DFT results

Crystal  Symmetry  Case  Method  Heat of formation [eV/atom]  observed
orthorhombic Cr3C2  -  -  HSE06+D3  0.21  formation enthalpy = -85.4 kJ/mol (298 K)
ReCl3  R-3m  on the r2SCAN+rVV10 structure  RPA  -0.73  formation enthalpy = -264 kJ/mol (298 K)
TmAu2  I4/mmm  -  PET-OMat (a learned potential that was trained on PBE), at its own relaxed structure and not DFT's  -0.91  -
ThO2  Fm-3m  -  HSE06  -4.04  formation enthalpy = -291.6 kcal/mol (298 K)
SbSeI  Pnma, #62  -  HSEsol  -0.35  formation enthalpy = -77.31 kJ/mol (powder, 298 K, electromotive force)
perovskite BaZrS3  -  -  BLYP  -1.94  -
NdB4  P4/mbm, #127  -  PBE  -0.56  formation enthalpy = -266 kJ/mol, or -0.552 eV per atom (give or take 0.016, at 298 K)
BaLa2In2S7  Pbam, #55  -  B3LYP  -1.77  -